Calculated properties

formula, space group, system, method, volume [Å³ per atom], expt.
CaSiN2, "I-42d, No. 122", -, MS0, 12.1, "CaSiN2 (Pbca): volume 12.11 Å³/atom (150 K, diffraction)"
CuAlTe2, "I-42d, No. 122", -3% equibiaxial strain in (100), r2SCAN0, 26.5, -
Sr2PbS4, P21/m, -, r2SCAN meta-GGA, 28.0, -
HfZr2TaN4, "P3m1, No. 156", -, HSE06 hybrid DFT, 11.4, -
Al2Ga2N3As, "Cm, No. 8", -, DFT-LDA, 13.1, -
GaAlSb2, "R3m, No. 160", -1.2% equibiaxial strain in (0001), MS0, 28.7, -
InGa2N2As, P3m1, at 10 GPa, GGA-PBEsol, 14.9, -
antiperovskite La3AlC, -, -, r2SCAN meta-GGA, 28.4, -
ZrTiTe4, P2/m, -3% uniaxial strain along [001], BEEF-vdW, 29.8, -
LaV2Si2C, P4/mmm, -, HSE06 hybrid DFT, 15.2, -
MoRh3Al2, "P4/mmm, No. 123", -, HSE06 hybrid DFT, 13.4, -
AlGa3N2AsSb, "Pmm2, No. 25", -, r2SCAN meta-GGA, 17.3, -